DFT results

We ran vdW-DF2 on CaAgCu4 (I-4m2) and found that its mean atomic volume is 16.7 Å³ per atom. We ran LDA on RbLiBr2 (Immm) and found that its mean atomic volume is 28.6 Å³ per atom. In the lab, RbLiBr2 (Cmcm) shows a volume of 31.56 Å³/atom (diffraction). We ran r²SCAN on hexagonal YAuSi (P$\bar{6}$2m) and found that its mean atomic volume is 19.6 Å³ per atom. Experiment gives YAuSi (P63mc) a volume of 20.03 Å³/atom (diffraction). When Ir4Sb4SeS3 (R3) is calculated with HSE06, the mean atomic volume is 18.7 Å³ per atom. We ran HSE06 on hexagonal Na$_{3}$Ba$_{3}$As$_{2}$Bi (P$\bar{6}$2m) and found that its mean atomic volume is 32.2 Å³ per atom. We ran r²SCAN on tetragonal Al$_{2}$PN (P4/mmm) and found that its mean atomic volume is 12.4 Å³ per atom. When rhombohedral Pd$_{3}$Ni$_{3}$Ag$_{2}$AuIn$_{6}$ (R3) is calculated with HISS, the mean atomic volume is 18.0 Å³ per atom. When Pt4Al3In3 (Cm) is calculated with PBEsol, the mean atomic volume is 17.7 Å³ per atom. We ran PBEsol on tetragonal YRh$_{3}$P (I4mm) and found that its mean atomic volume is 16.0 Å³ per atom. When monoclinic CaPbBi$_{2}$As$_{2}$O$_{12}$ (C2) is calculated with r²SCAN, the mean atomic volume is 13.8 Å³ per atom. We ran r²SCAN on monoclinic GaAl$_{3}$P$_{2}$Sb$_{2}$ (Cm) and found that its mean atomic volume is 24.6 Å³ per atom. When orthorhombic ScMnGe (Pnma) is calculated with PBEsol (remark: not the ground state), the mean atomic volume is 15.8 Å³ per atom. We ran r²SCAN on trigonal Ca$_{2}$TeCl$_{2}$ (P$\bar{3}$m1) and found that its mean atomic volume is 28.2 Å³ per atom. We ran r²SCAN+rVV10 on V4Ni2Pd (Cmmm) and found that its mean atomic volume is 12.6 Å³ per atom. When monoclinic Hf$_{4}$NbMoC$_{4}$N$_{2}$ (C2) is calculated with HSE06, the mean atomic volume is 11.5 Å³ per atom. When tetragonal Ni$_{2}$InBi$_{3}$ (P4$_{2}$/mcm) is calculated with HSE06, the mean atomic volume is 22.7 Å³ per atom. When orthorhombic Ca$_{3}$Mg$_{2}$Ga (Cmmm) is calculated with r²SCAN, the mean atomic volume is 28.5 Å³ per atom. When Sr3PbTe4 (P4/mmm) is calculated with PBEsol, the mean atomic volume is 35.5 Å³ per atom. We ran MACE-MPA-0 (machine-learned potential) on rhombohedral Cd$_{2}$HgO$_{3}$ (R$\bar{3}$m) and found that its mean atomic volume is 15.8 Å³ per atom. When monoclinic Ba$_{6}$SrCa$_{5}$Mg$_{4}$ (C2/m) is calculated with r²SCAN, the mean atomic volume is 45.9 Å³ per atom. When hexagonal Zr$_{3}$PdNiCuAl$_{3}$ (P$\bar{6}$) is calculated with BEEF-vdW, the mean atomic volume is 17.0 Å³ per atom. We ran PBEsol on cubic ScHfRhCo (F$\bar{4}$3m) and found that its mean atomic volume is 15.8 Å³ per atom. We ran BEEF-vdW on monoclinic Sc$_{6}$As$_{2}$Se$_{3}$S (C2) and found that its mean atomic volume is 20.4 Å³ per atom. When Cd4ZnS5 (I-4) is calculated with HSE06, the mean atomic volume is 24.3 Å³ per atom. When orthorhombic YTaN$_{2}$O (Pnma) is calculated with PBEsol, the mean atomic volume is 12.1 Å³ per atom. When tetragonal Pd$_{6}$AlCd (P4/mmm) is calculated with mBEEF, the mean atomic volume is 15.1 Å³ per atom. We ran PET-OMat-S (machine-learned potential) on cubic Nb$_{6}$IrAu (Pm$\bar{3}$) and found that its mean atomic volume is 17.7 Å³ per atom. We ran rev-vdW-DF2 on monoclinic SnSiS$_{2}$Te$_{2}$ (P2$_{1}$) and found that its mean atomic volume is 31.2 Å³ per atom. We ran PBEsol on tetragonal HfPt$_{8}$ (I4/mmm) and found that its mean atomic volume is 15.4 Å³ per atom. We ran MACE-MPA-0+D3(BJ) (machine-learned potential) on monoclinic As$_{2}$S$_{2}$Se (P2$_{1}$/c) (remark: doubtful: it relaxed to a cell whose proportions differ from the given one's by over 8%) and found that its mean atomic volume is 23.5 Å³ per atom. When hexagonal Nb$_{4}$InC$_{2}$P (P$\bar{6}$m2) is calculated with PBEsol, the mean atomic volume is 14.4 Å³ per atom. We ran r²SCAN on tetragonal BaAu$_{2}$ZnIn (I$\bar{4}$m2) and found that its mean atomic volume is 24.7 Å³ per atom.